Simulation summary

hexagonal Ni2GaGe [No. 194] by DFT-r2SCAN -> volume per atom 13 Å³ per atom
tetragonal HfZrCo2As2 [No. 115] by PET-OMat-S (machine-learned potential) -> ΔEf -0.9 eV/atom
tetragonal LuCoPO [No. 129], +1.5% biaxial strain in the (001) plane by DFT-HSE06 -> density of states within about 0.2 eV of the Fermi energy 0.137 states/eV per atom, spin polarization around the Fermi energy 32.11 %, largest local magnetic moment (spin contribution) 0.764 μB, energy difference ΔE with respect to the unstrained lattice 5.029 meV per atom, mean in-plane stress (negative in compression) 3.844 GPa
hexagonal Fe3PbGe2 [No. 187] by DFT-HSE06 -> lowest zone-center optical phonon frequency (negative if imaginary) 86.70 cm^-1
trigonal Mn5HgS2Te4 [No. 156] by PET-OMat-S (machine-learned potential) (remark: not the ground state) -> volume per atom 29 Å³ per atom
tetragonal MgIn2GeN4 [No. 82] by DFT-r2SCAN -> volume per atom 14 Å³ per atom
Nb3Ru4Ir [I4/mmm] by SevenNet-0 (machine-learned potential) (remark: without LO-TO splitting) -> highest phonon wavenumber at q = 0 (without LO–TO splitting) 174 cm^-1
monoclinic Ga2SSe2 [No. 9] by PET-OMAD-S+D3(BJ) (machine-learned potential) -> ΔEf -0.6 eV/atom
tetragonal Na2CsNbO4 [No. 121], -1% biaxial strain in the (001) plane by vdW-DF3-opt2 -> energy difference ΔE with respect to the unstrained lattice 1.095 meV per atom, mean in-plane stress (negative in compression) -0.929 GPa
hexagonal Zr3RhAl3Sn2 [No. 189] by DFT (LDA) -> ΔEf -0.6 eV/atom
monoclinic Sn3Pb3C4Ge2 [No. 8] by BEEF-vdW -> density of states within about 0.4 eV of the Fermi energy 0.186 states/eV per atom, excess enthalpy over a mechanical mixture of Imm2 Pb3C2Ge and Imm2 Sn3C2Ge 4.349 meV per atom
orthorhombic K2PdCl3Br [No. 38] by LC-ωPBE+SOC -> highest Γ-point phonon frequency of the simulation cell 343.4 cm^-1
orthorhombic LaZr3 [No. 65] by MACE-MPA-0 (machine-learned potential) (remark: without LO-TO splitting) -> highest phonon wavenumber at q = 0 (without LO–TO splitting) 83 cm^-1
ringwoodite (dimagnesium silicate) by r²SCAN+D3(BJ) -> volume per atom 9 Å³ per atom; vs experimental value: volume = 9.36 Å³/atom (diffraction)
Cu2InBTe4 [I-4] by DFT-HSE06 -> crystal density 6.083 g/cm^3, average nearest-neighbor distance 2.438 angstrom, lattice parameter a 5.962 angstrom, c lattice constant 11.72 angstrom, average nearest-neighbor distance for tellurium atoms 2.297 angstrom
tetragonal Zn5S4Te [No. 119] by DFT-r2SCAN -> effective mass of electrons 0.18 m0
Hf3Fe2Ni [P4/mmm], +2% uniaxial strain along [100] by DFT-PBEsol (remark: without LO-TO splitting) -> highest phonon wavenumber at q = 0 (without LO–TO splitting) 222 cm^-1
cubic Ba3SiO5 (tribarium silicate) [No. 215] by MACE-MPA-0+D3(BJ) (machine-learned potential) -> lowest zone-center optical phonon frequency (negative if imaginary) 30.28 cm^-1
Ba3SrN4I2 [P1] by rev-vdW-DF2 (remark: doubtful: it includes the strain energy of another functional's geometry) -> ΔEf -1.2 eV/atom
orthorhombic SrLiIn4Pd2 [No. 71] by DFT-HSE06 -> bulk elastic modulus 59 GPa
orthorhombic BaSrSb2O4Cl2 [No. 38] by MACE-MPA-0+D3(BJ) (machine-learned potential) -> lowest zone-center optical phonon frequency (negative if imaginary) 80.66 cm^-1
orthorhombic MnNiO2 [No. 65], at 12 GPa by DFT-PBEsol (remark: without LO-TO splitting) -> highest phonon wavenumber at q = 0 (without LO–TO splitting) 491 cm^-1
CdGaAlSSe3 [P1], -2% biaxial strain in the (001) plane by HSE12 -> lowest zone-center optical phonon frequency (negative if imaginary) 67.67 cm^-1
monoclinic Cd5Se3Te2 [No. 12] by PET-OMAD-S (machine-learned potential) -> ΔEf -0.4 eV/atom